{"compound": "tetragonal Mo₂B", "space_group": "I4/mcm, no. 140", "system": "+0.5% uniaxial strain along [001]", "method": "r2SCAN", "volume [Å³/atom]": 12.2, "experimental value": "unstrained Mo2B (I4/mcm): volume = 12.15 Å³/atom (diffraction)"}